DFT results

| Compound | Symmetry | Case | Theory | Remark | Result | measured |
|---|---|---|---|---|---|---|
| Mg2 O4 Ti1 | I-42d | - | DFT (PBEsol) | without LO-TO splitting | top zone-centre optical mode 767 cm^-1 | Mg2 O4 Ti1 (alloy, Fd-3m): highest zone-centre phonon 728 cm⁻¹ (Raman spectroscopy) |
| La1 Ni1 O3 | R-3c | -1.5% isotropic strain within the (0001) plane | PBEsol+DMFT | - | maximum PM-phase persistent d-shell moment 0.518 μ_B; instantaneous d-shell moment (maximum over sites) 1.330 μ_B; quasiparticle mass renormalization 2.572 | - |
| Bi2 Zn3 | P-3m1 | - | MACE-MPA-0 (machine-learned potential) | - | softest optical mode frequency at q = 0 (negative if unstable) 35.71 cm^-1 | - |
| MgZn2HgSe4 | I-4 | - | PET-MAD-S 1.6+D3(BJ) (machine-learned potential) | without LO-TO splitting | top zone-centre optical mode 292 cm^-1 | - |
| Cs1 F6 Hg1 In1 | P312 | - | PET-MAD-S 1.6 (machine-learned potential) | - | bulk modulus 27 GPa | - |
| orthorhombic CsPbBr3 | Pnma | -2.4% uniaxial strain along [010], other dimensions held | HSE06 hybrid DFT | - | onset energy of strong light absorption (abs. coeff. 10/μm) 4.638 eV; R(589 nm) 11.74 %; optical constant n at 589 nm 2.042; extinction coefficient at 589 nm 0.000; optical constant n at 193 nm 1.839; extinction coefficient at 193 nm 1.522 | - |
| Hf4AlC2As | P-6m2 | - | r2SCAN meta-GGA | - | V/N 16.1 Å³ per atom | - |
| Fe2 S3 | P2_1/m | - | HSE06 hybrid DFT | doubtful: it relaxed to a cell whose proportions differ from the given one's by over 8% | computed VBM–CBM gap 0.29 eV | - |
| Ga3Se2 | R-3m | - | LAK | doubtful: it includes the strain energy of another functional's geometry | enthalpy of formation -0.24 eV/atom | - |
| Cs2 F6 Sn1 | Fm-3m | - | PET-MAD-S 1.6 (machine-learned potential) | - | bulk modulus 18 GPa | - |
| Al2 As2 Ga3 Sb3 | I-4m2 | - | MACE-MPA-0 (machine-learned potential) | - | elastic constant C44 38.34 GPa; ν_VRH 0.282; hardness (Vickers, empirical estimate) 4.170 GPa; polycrystalline longitudinal elastic wave velocity v_l 4.370 km s⁻¹; shear sound speed (polycrystalline) 2.410 km s⁻¹; Debye temperature (elastic) 265.9 K | - |
| Mn3 Rh1 Ti4 | P4/mmm | uniaxial [110] strain of -4.5%, laterally clamped | r2SCAN-L | doubtful: the average over energy may be far from the value at the Fermi level itself, and can even change the other way | electronic DOS in a window of about ±0.2 eV centered on the Fermi energy 0.805 states/eV per atom | - |